Simulation summary

GGA-PBE run on marcasite-type RuAs2, (100)-oriented surface, 5.4 Å thick film finished: calculated bandgap = 0.00 eV; vs experimental value: bulk RuAs2 (Pnnm): band gap 0.69 eV (powder, temperature-dependent resistivity)